Simulation summary

Task: estimate the DFT-r2SCAN result for the (110) surface of AgCuAu2Sn2 in Cmme (5.3 Å film).
Answer: work function 4.47 eV

Q: What does r²SCAN+D4 give for a Cd substitutional on Al (Cd_{Al}) in ordered In₀.₇₅Al₀.₂₅As₀.₂₅Sb₀.₇₅ in Pmm2 (1 of 4 replaced) (remark: doubtful: it includes the strain energy of another functional's geometry)?
A: The ΔE_sub is 0.49 eV.

Task: estimate the DFT (LDA) result for Si₁₀C₉Br in Cm (well-separated dopants) (remark: doubtful: it includes the strain energy of another functional's geometry).
Answer: E_int of the pair (< 0 for attraction) -0.344 eV

Q: What does HSE12 give for a (001) slab of baryte (barium sulfate) (slab thickness = 3.6 Å)?
A: The calculated energy gap is 6.40 eV.

Q: What does DFT-PBEsol give for the (010) K₂Li₂HfSe₄ surface in C2/m (slab thickness = 6.0 Å)?
A: The electron affinity χ is 2.71 eV.

Q: What does DFT-HSE06 give for MgCu₂SiS₂Se₂ in C2?
A: The calculated largest spacing between adjacent energy levels near the Fermi level is 2.515 eV and the calculated energy separation between the highest filled and lowest empty states is 2.515 eV.

Task: estimate the DFT-PBEsol result for Ni₁₀Au₂InCo₃ in Pmmm.
Answer: compression modulus 203 GPa

Task: estimate the HSE12s result for the (101) CaCu₄Zn₂ surface in I4/mmm (slab thickness = 3.9 Å) (remark: doubtful: it includes the strain energy of another functional's geometry).
Answer: γ_surf 1.15 J/m2

Task: estimate the DFT-r2SCAN result for the (100) ordered W₀.₈Mo₀.₂Si₂ surface in C2/m (slab thickness = 8.3 Å).
Answer: nearest-neighbor distance averaged over all atoms 2.545 Å, film thickness t from the outermost nuclear positions 7.865 Å and shortest nearest-neighbor distance 2.503 Å

Task: estimate the DFT-PBEsol result for a Pd substitutional on Al (Pd_{Al}) (12-fold site) in Fe₅Al₈ in I4̄3m (1 of 16 replaced).
Answer: length of lattice vector a 8.743 Å, mean distance between the dopant and its 12 nearest neighbours 2.593 Å and change in average atomic volume 0.609 %

Task: estimate the DFT-PBEsol result for TbNi2Si2 in I4/mmm.
Answer: mean atomic volume 14.5 A^3/atom
In the lab, it shows a volume of 14.95 Å³/atom (diffraction).

Q: What does DFT-PBEsol give for the (100) surface of CaNiCN in P4/nmm (6.8 Å film) (remark: doubtful: the average over energy may be far from the value at the Fermi level itself, and can even change the other way)?
A: The density of electronic states g(E) within roughly 0.2 eV on either side of the Fermi level is 0.445 states/eV per atom.

Q: What does AM05 give for a neutral La monovacancy (V_{La}) in CaLaPTe in R3m (calculated in a cell of 28 atoms) (remark: doubtful: the moment doesn't fit the electron count, so bands are partly filled on this k-mesh)?
A: The total spin magnetic moment of the cell is 2.066 Bohr magnetons and the maximum local spin moment is 0.184 Bohr magnetons.

Q: What does DFT-r2SCAN give for a P substitutional on Cu (P_{Cu}) in rhombohedral perovskite LaCuO₃ (1 of 8 replaced)?
A: The length of lattice vector a is 5.494 Å, the c is 13.15 Å, the mean distance between the dopant and its 6 nearest neighbours is 1.714 Å and the change in average atomic volume is 0.013 %.

Task: estimate the DFT-PBEsol result for the (001) Mg₄CuGa surface in C2/c (slab thickness = 4.8 Å).
Answer: γ_surf 0.92 J/m2

Task: estimate the DFT-HSE06 result for the (112̄0) lithium indium diselenide surface in R3̄m (slab thickness = 11.7 Å) (remark: doubtful: it includes the strain energy of another functional's geometry).
Answer: γ_surf 0.38 J/m2

Q: What does r²SCAN+rVV10 give for the (100) Ni₂HfGe₂ surface in P4/nmm (slab thickness = 5.6 Å)?
A: The γ_surf is 1.96 J/m2.

Task: estimate the DFT (LDA) result for a neutral Al monovacancy (V_{Al}) (site 2 of 5) in GaAl₅P₂As₄ in P3m1 (calculated in a cell of 48 atoms) (remark: doubtful: the moment doesn't fit the electron count, so bands are partly filled on this k-mesh).
Answer: total spin magnetic moment of the cell 1.211 Bohr magnetons and maximum local spin moment 0.476 Bohr magnetons

Q: What does DFT-PBEsol give for a neutral F monovacancy (V_{F}) (site 3 of 3) in InCrGaF₆ in C2 (27-site supercell, all Δμ = 0 relative to the elemental phases)?
A: The formation enthalpy is 3.98 eV.

Task: estimate the SOGGA result for the (010) Co₅NiGa₆ surface in Cmmm (slab thickness = 6.0 Å).
Answer: net spin moment 0.00 Bohr magnetons per atom

Q: What does DFT (LDA) give for a neutral Al self-interstitial (Alᵢ) in CaAlAsO in P6₃mc (32-site supercell, all Δμ = 0 relative to the elemental phases) (remark: doubtful: it includes the strain energy of another functional's geometry)?
A: The formation enthalpy is 4.07 eV.

Q: What does DFT-PBEsol give for a Gd substitutional on In (Gd_{In}) (4-fold site) in indium monotelluride in I4/mcm (1 of 16 replaced)?
A: The total spin magnetic moment of the cell is 6.937 Bohr magnetons and the maximum local spin moment is 6.940 Bohr magnetons.

Task: estimate the r²SCAN+SOC result for the (112̄0) Sc₄InSnC₂ surface in P6̄m2 (slab thickness = 5.0 Å) (remark: doubtful).
Answer: density of electronic states g(E) within roughly 0.2 eV on either side of the Fermi level 0.244 states/eV per atom

Q: What does DFT (LDA) give for a neutral H interstitial in Au3Cu5Sn8 in P-3m1 (48-atom cell)?
A: The density of electronic states g(E) within roughly 0.4 eV on either side of the Fermi level is 0.341 states/eV per atom.

Q: What does DFT-r2SCAN give for neutral As on the Ga site (As_{Ga}) (next to 2 N) in Ga₃B₅N₄As₄ in Cm (32-site supercell, all Δμ = 0 relative to the elemental phases) (remark: doubtful)?
A: The formation enthalpy is 1.78 eV.

Q: What does DFT-HSE06 give for a Sb substitutional on Si (Sb_{Si}) (8-fold site) in Ru₅Si₃ in Pbam (1 of 12 replaced)?
A: The density of electronic states g(E) within roughly 0.4 eV on either side of the Fermi level is 0.416 states/eV per atom.

Task: estimate the SevenNet-0 (machine-learned potential) result for a neutral Li monovacancy (V_{Li}) in KLi₆IrO₆ in R3̄m (28-site supercell, all Δμ = 0 relative to the elemental phases).
Answer: formation enthalpy 2.54 eV

Q: What does DFT (LDA) give for the (100) SrAuCuGe₂ surface in I4̄m2 (slab thickness = 10.9 Å) (remark: doubtful)?
A: The density of electronic states g(E) within roughly 0.2 eV on either side of the Fermi level is 0.497 states/eV per atom.

Task: estimate the DFT-r2SCAN result for the (001) Sr₂CuP₂O₈ surface in C2/m (slab thickness = 6.3 Å) (remark: not the ground state).
Answer: net spin moment 0.08 Bohr magnetons per atom

Q: What does PET-OMat-S (machine-learned potential) give for TiTa₂NbC₄ in P4/mmm?
A: The C44 is 142.4 GPa, the Voigt-Reuss-Hill Poisson ratio ν_VRH is 0.248, the longitudinal sound speed in the polycrystalline material is 7.133 km/s, the transverse wave speed c_T in a polycrystalline solid is 4.128 km/s and the Debye temperature from elastic constants is 612.4 K.

Q: What does r²SCAN+SOC give for a neutral Ta monovacancy (V_{Ta}) (site 2 of 3) in Ta₃NbC in P1̄ (30-site supercell, all Δμ = 0 relative to the elemental phases) (remark: doubtful: it includes the strain energy of another functional's geometry)?
A: The formation enthalpy is 4.27 eV.

Q: What does SevenNet-l3i5 (machine-learned potential) give for neutral P on the N site (P_{N}) (next to 2 Al and 2 In) in In₅Al₂N₂P₅ in Imm2 (28-site supercell, all Δμ = 0 relative to the elemental phases)?
A: The formation enthalpy is -0.50 eV.